Simulation summary

Calculations on a neutral Sb-on-Sc antisite (11-fold site) in IrSc6Sb2 [P31m, trigonal] (supercell of 27 atoms) with r2SCAN yield a density of states N(E) averaged over approximately E_F ± 0.4 eV of 0.836 states/eV per atom.

Calculations on NiY2Ge6 [Pm, monoclinic] with vdW-DF3-opt2 yield a density of states N(E) averaged over approximately E_F ± 0.4 eV of 0.289 states/eV per atom.

Calculations on Sn2Sc6O [Fm-3m, cubic] with r2SCAN+SOC yield a density of states N(E) averaged over approximately E_F ± 0.4 eV of 1.127 states/eV per atom.

With PBEsol, we obtain for a neutral Si vacancy (site 4 of 8) in Si4C3Ge [Pm] (32-atom cell) a density of states N(E) averaged over approximately E_F ± 0.4 eV of 0.141 states/eV per atom.

Calculations on L10 FeNi [P4/mmm, tetragonal] with r2SCAN yield a density of states N(E) averaged over approximately E_F ± 0.4 eV of 0.613 states/eV per atom, a spin polarization near the Fermi level of -58.11 % and a largest local magnetic moment (spin contribution) of 2.962 Bohr magnetons. In experiments on FeNi (alloy, Fm-3m), the ordered moment is 2.6 μB (for Fe, neutron diffuse scattering).

Calculations on Y3Cu3AlIn2 [Amm2] with r2SCAN yield a density of states N(E) averaged over approximately E_F ± 0.4 eV of 0.474 states/eV per atom.

Calculations on In3Au2Pd3 [P6_3/mcm, hexagonal] with r2SCAN yield a density of states N(E) averaged over approximately E_F ± 0.4 eV of 0.410 states/eV per atom.

With TM, we obtain for a substitutional Fe impurity at the vanadium site in a sheet of V2TiSe6 (site fraction 1/6) (remark: doubtful) a density of states N(E) averaged over approximately E_F ± 0.4 eV of 0.397 states/eV per atom, a spin polarization near the Fermi level of 13.51 %, a total spin magnetic moment of the cell of 2.868 Bohr magnetons and a largest local magnetic moment (spin contribution) of 0.832 Bohr magnetons.

With HSE06, we obtain for neutral interstitial C in Hf6CN2 [P-31m, trigonal] (supercell of 27 atoms) a density of states N(E) averaged over approximately E_F ± 0.4 eV of 0.407 states/eV per atom.

Calculations on a neutral vanadium-on-Se antisite (site 1 of 3) in VMo3Se3Te5 [P3m1, trigonal] (supercell of 36 atoms) with TASK yield a density of states N(E) averaged over approximately E_F ± 0.4 eV of 0.207 states/eV per atom, a spin polarization near the Fermi level of 65.24 %, a total spin magnetic moment of the cell of 10.02 Bohr magnetons and a largest local magnetic moment (spin contribution) of 3.235 Bohr magnetons.

Calculations on UO2 [Fm-3m] with r2SCAN (remark: doubtful) yield a density of states N(E) averaged over approximately E_F ± 0.4 eV of 1.366 states/eV per atom and a spin polarization near the Fermi level of 99.49 %.

With LDA, we obtain for a substitutional P impurity at the N site in TiZrN [Pmmn, orthorhombic] (site fraction 1/8) a density of states N(E) averaged over approximately E_F ± 0.4 eV of 0.695 states/eV per atom.

Calculations on a substitutional Hf impurity at the Nb site (site 2 of 3) in Nb5ZrC5 [P-1, triclinic] (site fraction 1/15) with HSEsol yield a density of states N(E) averaged over approximately E_F ± 0.4 eV of 0.290 states/eV per atom.

With optB88-vdW, we obtain for Cd substituting for Ga in Sc2Cu3Ga [R-3m] (1 in 4) a density of states N(E) averaged over approximately E_F ± 0.4 eV of 0.894 states/eV per atom.

Calculations on Pd substituting for Ta in A15 Ta3Au [Pm-3n] (1 in 24) with r2SCAN yield a density of states N(E) averaged over approximately E_F ± 0.4 eV of 0.932 states/eV per atom.

Calculations on CoNbHfGe2 [C2/m, monoclinic] with r2SCAN yield a density of states N(E) averaged over approximately E_F ± 0.4 eV of 0.516 states/eV per atom.

With PBEsol, we obtain for Al2CrTa3C2 [P3m1, trigonal] a density of states N(E) averaged over approximately E_F ± 0.4 eV of 0.459 states/eV per atom.

Calculations on LaZn4 [Cmcm] with PBEsol yield a density of states N(E) averaged over approximately E_F ± 0.4 eV of 0.619 states/eV per atom.

With PBEsol, we obtain for a neutral Zr-on-Cu antisite in Al2CuZr [P4/mmm, tetragonal] (supercell of 32 atoms) a density of states N(E) averaged over approximately E_F ± 0.4 eV of 0.390 states/eV per atom.

With MS-B86bl, we obtain for Cd8MgSnS2Te4Se4 [P2/m] a density of states N(E) averaged over approximately E_F ± 0.4 eV of 0.116 states/eV per atom.

Calculations on a neutral missing Co atom in CoIr2Mo [Amm2, orthorhombic] (supercell of 32 atoms) with HSE12s yield a density of states N(E) averaged over approximately E_F ± 0.4 eV of 0.464 states/eV per atom, a spin polarization near the Fermi level of 4.28 %, a total spin magnetic moment of the cell of 13.33 Bohr magnetons and a largest local magnetic moment (spin contribution) of 2.424 Bohr magnetons.

With r2SCAN+SOC, we obtain for BiLa4As2Te [P2/m, monoclinic] a density of states N(E) averaged over approximately E_F ± 0.4 eV of 0.338 states/eV per atom.

With rev-vdW-DF2, we obtain for a substitutional In impurity at the Pd site (site 1 of 3) in ZnPd4Ca2Ge3 [P-4m2, tetragonal] (site fraction 1/16) a density of states N(E) averaged over approximately E_F ± 0.4 eV of 0.483 states/eV per atom.

With AM05, we obtain for a neutral B-on-P antisite in Co2LaBP [I4mm, tetragonal] (supercell of 25 atoms) a density of states N(E) averaged over approximately E_F ± 0.4 eV of 0.628 states/eV per atom.

Calculations on Mn4FeCo3Al4 [I4mm] with N12 yield a density of states N(E) averaged over approximately E_F ± 0.4 eV of 0.828 states/eV per atom, a spin polarization near the Fermi level of -11.61 %, a largest local magnetic moment (spin contribution) of 2.132 Bohr magnetons and an energy of mixing ΔE_mix (reference states: MnFeAl and MnCoAl, both in space group P4/nmm) of -14.48 meV/atom.

With r2SCAN, we obtain for a neutral missing In atom (next to 2 Al and 10 In) in AlIn7 [Fm-3m, cubic] (supercell of 32 atoms) (remark: doubtful) a density of states N(E) averaged over approximately E_F ± 0.4 eV of 0.526 states/eV per atom.

Calculations on a neutral La vacancy in La2CoPdC [P4/mmm] (30-atom cell) with HSEsol yield a density of states N(E) averaged over approximately E_F ± 0.4 eV of 0.416 states/eV per atom.

With r2SCAN+rVV10, we obtain for a neutral H interstitial in MgSc2Ni [P4/mmm] (32-atom cell) a density of states N(E) averaged over approximately E_F ± 0.4 eV of 0.667 states/eV per atom.

Calculations on a substitutional Ta impurity at the Zr site (site 1 of 2) in Ru2MoZr3Si3 [Cm, monoclinic] (site fraction 1/9) with HSE06 yield a density of states N(E) averaged over approximately E_F ± 0.4 eV of 0.260 states/eV per atom.

With r2SCAN, we obtain for a neutral missing Ir atom (site 1 of 3) in PtIr3Ge4 [Pm, monoclinic] (supercell of 32 atoms) a density of states N(E) averaged over approximately E_F ± 0.4 eV of 0.298 states/eV per atom.

With rVV10, we obtain for a substitutional Ta impurity at the Zr site in SnZrSe4 [Pmn2_1, orthorhombic] (site fraction 1/4) a density of states N(E) averaged over approximately E_F ± 0.4 eV of 0.312 states/eV per atom.

With MS0, we obtain for AgAuCa2 [Fm-3m, cubic] a density of states N(E) averaged over approximately E_F ± 0.4 eV of 0.589 states/eV per atom.